tetragonal La2RuAu3Al4 [P-4m2, tetragonal] by r²SCAN -> imaginary dielectric function ε2 (interband only) at 0.5 eV 65, imaginary dielectric function ε2 (interband only) at 0.75 eV 55, imaginary dielectric function ε2 (interband only) at 1 eV 39, imaginary dielectric function ε2 (interband only) at 1.25 eV 26, imaginary dielectric function ε2 (interband only) at 1.5 eV 20, imaginary dielectric function ε2 (interband only) at 2 eV 19
orthorhombic Y4Zn5Ge6 [Cmc21, orthorhombic] by r²SCAN -> electron occupation of the 4d subshell per yttrium atom 2.2, mean energy of the filled yttrium 4d states measured from the Fermi level -3.07 eV, electron occupation of the 3d subshell per zinc atom 9.9, mean energy of the filled zinc 3d states measured from the Fermi level -8.04 eV, electron occupation of the 4s subshell per germanium atom 1.5, mean energy of the filled germanium 4s states measured from the Fermi level -9.18 eV
PrAlGe [I41md] by r²SCAN -> bulk modulus K 81 GPa [lab value: bulk modulus 81.4 GPa (synchrotron powder XRD in a diamond anvil cell)]
NaYbCl4 [P2/c] by r2SCAN+rVV10 -> energy offset ΔE to the next same-spin valence band 0.00 eV
orthorhombic RbTl2Sn2Cl7 [Imm2, orthorhombic] by r2SCAN+rVV10 -> energy separation between the two highest valence bands 0.30 eV
orthorhombic La5RuZn2 [Pbam, orthorhombic] by r²SCAN -> La 5d projected DOS at the Fermi level (states/eV per La atom) 1.09, La 4f projected DOS at the Fermi level (states/eV per La atom) 0.11, Ru 4d projected DOS at the Fermi level (states/eV per Ru atom) 0.33, Zn 3d projected DOS at the Fermi level (states/eV per Zn atom) 0.014
Rb4BiH [Cmcm] by r2SCAN shifted to the HSE06 gap with spin–orbit coupling -> calculated blueshift of the absorption onset from the bandgap 0.08 eV, photon energy at which the direct absorption coefficient reaches 10 μm⁻¹ 1.36 eV, optical absorption coefficient for vertical transitions at a wavelength of 589 nm 20 per μm, ideal PCE at 0.5 μm absorber thickness (direct transitions only) 27.5 %
cubic CaIr4Bi12 [Im-3, cubic] by r2SCAN+rVV10 -> Ir–Bi nearest-neighbor distance 2.73 Å, Ca–Bi nearest-neighbor distance 3.61 Å
SrCrTeO6 [P312] by r²SCAN -> magnitude of CQ(Cr) 30.7 MHz, highest NQR transition frequency for Cr 15.4 MHz, Te-site Vzz -6.11 ×10²¹ V/m², η of the EFG at Te 0.82, O-site Vzz 9.69 ×10²¹ V/m², η of the EFG at O 0.72
orthorhombic La2Y3Se4 [Immm, orthorhombic] by r2SCAN+rVV10 -> E_form -1.83 eV atom⁻¹
LiVSi2O6 clinopyroxene [C2/c, monoclinic] by r2SCAN+U -> C46 -13.4 GPa
orthorhombic La2RhAu [Amm2, orthorhombic] by r²SCAN -> C11 88.9 GPa, C12 59.6 GPa, C13 69.0 GPa, C22 92.0 GPa, C23 52.1 GPa, C33 109 GPa
tetragonal MgAgZnAl2 [I4mm, tetragonal] by r²SCAN -> avg. Bader vol. (Mg) 7.5 Å³, avg. Bader vol. (Ag) 30.2 Å³, avg. Bader vol. (Zn) 25.0 Å³, avg. Bader vol. (Al) 14.0 Å³
orthorhombic NiFeF4 [Pnc2, orthorhombic] by r2SCAN+U -> me* (DOS) 13 m_0, Nc at 300 K 1.2e+21 cm⁻³, energy difference from the first conduction band to the next with the same spin 0.01 eV, effective hole mass 44 m_0, hole DOS effective mass 25 m_0, NV (300 K) 3.1e+21 cm⁻³
tetragonal Ti4NbCo5 [P4/mmm, tetragonal] by r²SCAN -> imaginary dielectric function ε2 (interband only) at 3 eV 28, imaginary dielectric function ε2 (interband only) at 5 eV 9.7
La2Ir7Al12 [P-6] by r²SCAN -> avg. Bader vol. (La) 20.9 Å³, avg. Bader vol. (Ir) 32.5 Å³, avg. Bader vol. (Al) 6.5 Å³
triclinic C16H12O11U [P-1, triclinic] by r2SCAN+rVV10 -> H–O nearest-neighbor distance 0.98 Å, H–C nearest-neighbor distance 1.08 Å, C–O nearest-neighbor distance 1.23 Å, closest C–C contact distance 1.38 Å, U–O nearest-neighbor distance 1.77 Å
Sr2AlSbSe5 [Cmc21] by r2SCAN+rVV10 -> magnitude of CQ(Sb) 149 MHz, highest NQR transition frequency for Sb 44.5 MHz
tetragonal SrMgAlSn2 [I-4m2, tetragonal] by r²SCAN -> N(EF) 0.32 per eV per atom
rhombohedral Tm6ReO12 [R-3, rhombohedral] by r²SCAN -> K/G 2.99, longitudinal speed of sound 5.05 km/s, transverse speed of sound 2.43 km/s, mean sound speed 2.73 km/s, ΘD 348 K, glass limit of κ_lat 1.0 W m-1 K-1
hexagonal Ni2TaGa [P63/mmc, hexagonal] by r²SCAN -> real part of the dielectric function at 633 nm 21, optical dielectric constant (imaginary part, 633 nm) 15
triclinic CsLaSn2Br8 [P-1, triclinic] by r2SCAN+rVV10 -> avg. Bader vol. (Cs) 39.4 Å³, avg. Bader vol. (La) 22.0 Å³, avg. Bader vol. (Sn) 27.6 Å³, avg. Bader vol. (Br) 39.9 Å³
orthorhombic Mg2CoGa3 [Cmcm, orthorhombic] by r²SCAN -> G-modulus 46.2 GPa, E-modulus 117 GPa, Poisson's ratio (μ) 0.26, crystal density 5.60 g/cm³, bulk modulus of elasticity 81.1 GPa, universal anisotropy index A^U 0.61
tetragonal Sr2Ni3AgAs4 [P-4m2, tetragonal] by r²SCAN -> real part of the dielectric function at 633 nm -4.8, optical dielectric constant (imaginary part, 633 nm) 6.8